compound; symmetry; case; functional; remark; volume [Å³ per atom]; experiment
rhombohedral ordered Al0.5Ga0.5; R-3m; -1.5% (0001) biaxial strain; AM05; doubtful: the k-mesh, or the interpolation on it, may be too coarse; 16.6; -
hexagonal SiHBr3; P63; external pressure of 8 GPa; DFT (LDA); -; 19.5; -
monoclinic Ga2S3; -; +2.4% (001) biaxial strain; DFT-PBEsol; -; 22.4; unstrained Ga2S3 (Cc): volume 21.34 Å³/atom (294 K, diffraction)
BaHfSe3; Amm2; -; DFT-PBEsol; -; 27.6; -